Computed values

monoclinic Y₂S₃ (P2₁/m), using the Bi₂S₃ cell parameters
functional: GGA-PBEsol
mean nearest-neighbour distance: 2.688 angstrom
average nearest-neighbor distance at the 6-coordinate Y site: 2.785 angstrom

tetragonal ScSbS (P4/nmm), using the ScAsS cell parameters
functional: HSE
calculated energy band gap: 0.00 eV

Cd3MgS2Te2 (Pmm2), +0.8% biaxial strain in the (100) plane
functional: r²SCAN
longest Mg bond length in the first coordination shell: 2.770 angstrom
(100) out-of-plane strain: -0.760 %

MgRh6Ni (C2/m)
functional: GGA-PBEsol
remark: doubtful: the average over energy may be far from the value at the Fermi level itself, and can even change the other way
DOS within ~0.2 eV of E_F: 1.229 states/eV per atom

MnIr3Al2 (P-3m1), at 5 GPa
functional: r²SCAN
atomic volume: 13.4 A^3/atom

tetragonal S (I4/mmm), at 1 GPa
functional: HSE06+D3(BJ)
atomic volume: 20.4 A^3/atom
experimental value: S (Fddd) at ambient pressure: volume = 25.78 Å³/atom (diffraction)

Al6BSb7 (R3m)
functional: PET-OMat-S (machine-learned potential)
minimum optical phonon frequency ω_min at the Γ point (imaginary modes negative): 28.83 cm-1

hexagonal LaZnGe (P6₃/mmc)
functional: HSE
compression modulus: 75 GPa

BaNi2Ge (P63/mmc)
functional: r²SCAN
calculated energy band gap: 0.00 eV

GeSi13 (Cm), +1.6% uniaxial strain along [010]
functional: GGA-PBEsol
orientationally averaged effective hole mass (harmonic average): 0.217 mₑ
E_strained − E_unstrained: 2.446 meV/atom
uniaxial stress (tension positive): 2.408 GPa

tetragonal Cu₂CoCl₄ (I-42m)
functional: r²SCAN
formation enthalpy: -0.77 eV/atom

tetragonal BaAuLiGe₂ (I-4m2)
functional: SevenNet-0 (machine-learned potential)
elastic stiffness coefficient c44: 20.36 GPa
Poisson's ratio from the Hill-averaged bulk and shear moduli: 0.342
speed of sound (longitudinal, polycrystalline): 3.091 km s⁻¹
transverse acoustic velocity v_T in polycrystalline form: 1.516 km s⁻¹
Debye temperature Θ_D from the average sound velocity: 178.9 K